{"formula": "Zn8Ca3Sr", "sg": "P3m1, no. 156", "xc": "HSE12", "density of states within about 0.4 eV of the Fermi energy [states/eV per atom]": 0.350}
{"formula": "NbW2TiO8", "sg": "Pmm2, no. 25", "case": "Sc atom occupying a W lattice site (ScW) (site 2 of 2), 1 in 4", "xc": "hybrid DFT (HSE06)", "ΔE_sub [eV]": -7.12}
{"formula": "NiCo3Mo4Ge4", "sg": "Pm, no. 6", "xc": "DFT-PBEsol", "V/N [A^3/atom]": 13.1}
{"formula": "zinc-blende MgTe", "xc": "hybrid DFT (HSE06)", "calculated widest band gap in the vicinity of the Fermi level [eV]": 3.291, "calculated energy separation between the highest filled and lowest empty states [eV]": 3.291, "measured": "band gap = 3.5 eV (quoted in the Experimental column of Table 1)"}
{"formula": "SnPb3S4", "sg": "P2_1/m, no. 11", "case": "Sb atom occupying a Pb lattice site (SbPb) (site 2 of 3), 1 in 12", "xc": "hybrid DFT (HSE06)", "ΔE_sub [eV]": 1.51}
{"formula": "Sn2S3Se", "case": "sheet", "xc": "HISS", "conduction band minimum below the vacuum level [eV]": 5.10}
{"formula": "Zn2GeTe4", "sg": "I-42m, no. 121", "xc": "DFT-PBEsol", "bulk modulus K [GPa]": 32}
{"formula": "Cu5FeAg10", "sg": "Cm, no. 8", "case": "close pair", "xc": "SevenNet-0 (machine-learned potential)", "E_int of the pair (< 0 for attraction) [eV]": -0.443}
{"formula": "MgCN2", "sg": "R-3m, no. 166", "case": "(10-10) surface, 7.5 Å film", "xc": "HISS", "calculated energy band gap [eV]": 1.29}
{"formula": "Cu5Rh4", "sg": "I4/mmm, no. 139", "xc": "PET-OMAD-S (machine-learned potential)", "V/N [A^3/atom]": 12.4}
{"formula": "Pt2GaSi", "sg": "P21/m", "case": "neutral Ga interstitial, 32-atom cell, from the pure elements", "xc": "PET-MAD-S 1.6 (machine-learned potential)", "E_form [eV]": 2.48}
{"formula": "NbZrB2", "sg": "C2, no. 5", "case": "N atom occupying a B lattice site (NB) (9-fold site), 1 in 14", "xc": "r2SCAN+SOC", "ΔE_sub [eV]": 1.01}
{"formula": "ScSb3Se4Te2", "case": "sheet", "xc": "LAK", "remark": "doubtful", "VBM depth below vacuum [eV]": 5.78}
{"formula": "SnRh3", "sg": "Pm-3m, no. 221", "case": "(111) surface, 9.0 Å film", "xc": "WC", "density of states within about 0.2 eV of the Fermi energy [states/eV per atom]": 1.131}
{"formula": "PdRhAs", "sg": "P-62m, no. 189", "case": "(10-10) surface, 16.7 Å film", "xc": "mBEEF", "density of states within about 0.2 eV of the Fermi energy [states/eV per atom]": 0.323}
{"formula": "CoIr3", "sg": "I4/mmm, no. 139", "case": "(100) surface, 7.5 Å film", "xc": "DFT (r2SCAN)", "workfunction [eV]": 5.23}
{"formula": "Ta3Si", "sg": "I-4", "case": "(110) surface, 14.4 Å film", "xc": "DFT (LDA)", "remark": "doubtful: it includes the strain energy of another functional's geometry", "specific surface energy [J m-2]": 2.63}
{"formula": "Cs2Ge3Te5", "sg": "C2/m, no. 12", "xc": "PET-OMat-S+D3(BJ) (machine-learned potential)", "shear modulus (VRH average) [GPa]": 6.75, "Hill Young's modulus EH [GPa]": 18.09, "Voigt-Reuss-Hill Poisson ratio ν_VRH": 0.341, "longitudinal wave velocity of the polycrystalline aggregate [km s⁻¹]": 2.370, "aggregate shear-wave velocity VS [km s⁻¹]": 1.165, "θD from elastic constants [K]": 116.4}
{"formula": "V2AgNaO4F4", "sg": "P2/c, no. 13", "xc": "DFT (r2SCAN)", "length of lattice vector a [Å]": 10.23, "cell length b [Å]": 5.847, "lattice parameter c [Å]": 4.945}
{"formula": "Tl2ScRbCl6", "sg": "R3, no. 146", "case": "Zn atom occupying a Tl lattice site (ZnTl) (site 1 of 2), 12.5% Zn", "xc": "DFT (r2SCAN)", "total spin magnetic moment of the cell [μB]": 0.997, "maximum site-projected spin moment [μB]": 0.256}
{"formula": "TlNa2PO4", "sg": "I-42m, no. 121", "case": "(100) surface, 11.2 Å film", "xc": "hybrid DFT (HSE06)", "conduction band minimum below the vacuum level [eV]": 2.82}
{"formula": "SnCoLa3", "sg": "Pm-3m, no. 221", "case": "Cu atom occupying a Co lattice site (CuCo), 1 in 8", "xc": "BLYP", "density of states within about 0.4 eV of the Fermi energy [states/eV per atom]": 0.757}
{"formula": "HgCd3S4", "sg": "Pmn2_1, no. 31", "case": "(010) surface, 14.3 Å film", "xc": "HSEsol", "VBM depth below vacuum [eV]": 6.48}
{"formula": "kesterite SnZnCu2Se4", "case": "I atom occupying a Se lattice site (ISe), 1 in 20", "xc": "MACE-MPA-0 (machine-learned potential)", "ΔE_sub [eV]": 0.46}